DFT results

DFT (PBEsol) gives LuNaCs2I6 in Fm-3m (remark: doubtful) a hole mass (harmonic mean over directions) of 0.928 m_e.
PET-OMAD-S (machine-learned potential) predicts that B2 VRu in Pm-3m (+3% uniaxial strain along [111]) has an energy relative to the unstrained cell of 8.869 meV/atom and a uniaxial stress, positive in tension of 7.140 GPa.
hybrid DFT (HSE06) gives AlIn4As5 in I-4m2 a computed smallest direct gap of 0.767 eV.
PET-OMAD-S (machine-learned potential) gives V3Zr3N4 in R32 an elastic constant C44 of 125.0 GPa, a Poisson's ratio (Hill average) of 0.279, a longitudinal speed of sound in a polycrystal of 7.486 km/s, a transverse speed of sound in a polycrystal of 4.144 km/s and an elastic Debye temperature of 604.9 K.
DFT (LDA) predicts that Sc2RbCl7 in Cmmm (-3% isotropic strain within the (001) plane) has an energy relative to the unstrained cell of 18.05 meV/atom and a mean in-plane stress, positive in tension of -4.218 GPa.
hybrid DFT (HSE06) predicts that diniobium nitride in R-3m (pressure: 8 GPa) has a density of states within about 0.2 eV of the Fermi level of 0.468 states/eV per atom and a mean Fermi velocity of 5.564 10⁵ m/s.
DFT (PBEsol) gives KLiZnTe2 in P3m1 a computed smallest direct gap of 0.801 eV.
DFT (r2SCAN) predicts that GaRuSr in P4/nmm has a resistivity from phonons at 300 K (in the basal plane) of 38.91 μΩ cm, a resistivity from phonons at 300 K (along c) of 107.1 μΩ cm, an electron-phonon coupling constant λ of 0.431 and an electrons' mean free path at 300 K of 4.436 nm.
rev-vdW-DF2 gives Sc2S2Se in Immm an elastic Debye temperature of 384.7 K.
DFT (PBEsol) predicts that RuSc2Ca in P4/mmm has a bulk modulus of 58 GPa.
N12 predicts that Zn2PdHf in P4/mmm has a density of states within about 0.2 eV of the Fermi level of 0.570 states/eV per atom and a mean Fermi velocity of 5.426 10⁵ m/s.
DFT (r2SCAN) predicts that CsRb2InBr3Cl in Pm (+0.8% biaxial strain in the (001) plane) has a volume of 41.2 Å³ per atom.
DFT (PBEsol) gives TeO3 in R-3c a lowest optical phonon at the zone centre (negative if imaginary) of 197.7 cm⁻¹, a mean lattice thermal conductivity at 300 K of 49.06 W/(m K), a lattice thermal conductivity across the c axis at 300 K of 42.16 W/(m K), a lattice thermal conductivity along the c axis at 300 K of 62.86 W/(m K) and a mean lattice thermal conductivity at 300 K with a single isotope of each element of 50.74 W/(m K).
MS-PBEl predicts that Al3RhTi2 in P3m1 has a density of states within about 0.2 eV of the Fermi level of 0.581 states/eV per atom.
DFT (r2SCAN) gives LaCuSrSe3 in P2_1/m a mean distance from the La site to its 6 nearest neighbours of 3.003 Å.
DFT (PBEsol) predicts that BaSr4O5 in C2/m has a computed band gap of 2.83 eV.
EV93 gives AlPtNb in F-43m a computed smallest direct gap of 0.193 eV.
PBEsol+DMFT gives AlCoMn2 in F-43m (applied [110]–[001] shear of +3%) a computed band gap of 0.00 eV.
DFT (LDA) gives Ge2SnTe4 in C2/m a density of states within about 0.4 eV of the Fermi level of 0.407 states/eV per atom.
hybrid DFT (HSE06) predicts that Dy2CuAu in Fm-3m has an elastic constant C44 of 42.51 GPa, a largest spin moment on one atom of 4.925 μB, a Poisson's ratio (Hill average) of 0.269, a longitudinal speed of sound in a polycrystal of 3.537 km/s, a transverse speed of sound in a polycrystal of 1.989 km/s and an elastic Debye temperature of 233.8 K.
DFT (r2SCAN) gives Al2Cu2Te2SeS in P1 a hole mass (harmonic mean over directions) of 0.395 m_e, a highest zone-centre vibration of the computed cell of 394.8 cm⁻¹ and an energy of mixing from Cu2Al2SeS3 and Cu2Al2Te3Se in the C2 structure of 20.34 meV/atom.
rev-vdW-DF2 gives HfZrNbTe6 in P3m1 a density of states within about 0.2 eV of the Fermi level of 0.478 states/eV per atom.
DFT (r2SCAN) gives MgBe2ZnS4 in P-42m a formation energy of -1.22 eV per atom.
DFT (PBEsol) gives VLiBeO4 in I-4 (remark: without LO-TO splitting) a highest zone-center phonon frequency of 874 cm⁻¹.
r2SCAN+rVV10 predicts that ZnPd2Sc2 in Immm (remark: doubtful: it includes the strain energy of another functional's geometry) has a formation energy of -0.76 eV per atom.
B3PW91 gives Ga5InAs6 in Pmm2 a computed smallest direct gap of 1.259 eV.
rVV10 predicts that AlGa7Te8 in P3m1 (fixed Ga7AlSe8 cell) has a density of states within about 0.4 eV of the Fermi level of 0.061 states/eV per atom.
DFT (PBEsol) gives Cu3SbS4 in P-43m (-1.2% axial strain in the [111] direction) (remark: without LO-TO splitting) a highest zone-center phonon frequency of 314 cm⁻¹. Measurements on Cu3SbS4 (I-42m) find a highest zone-centre phonon of 344 cm⁻¹ (film, Raman).
r2SCAN+rVV10 predicts that TiSTe in P-6m2 has a net magnetic moment of 0.02 μB per atom.
SG4 gives WMoNb3 in Cmcm a volume of 16.6 Å³ per atom.
PET-OMat-S (machine-learned potential) predicts that YLuCu2Te4 in P2/m has a volume of 28.0 Å³ per atom.
DFT (r2SCAN) predicts that InScN2 in R-3m has a hole mass (harmonic mean over directions) of 0.422 m_e.